{"formula": "gamma-AlH3", "xc": "HSE06@PBE", "theoretical band-gap energy [eV]": 4.25, "observed": "AlH3 (R-3c): optical gap = 3.72 eV (powder, UV-vis diffuse reflectance absorption edge)"}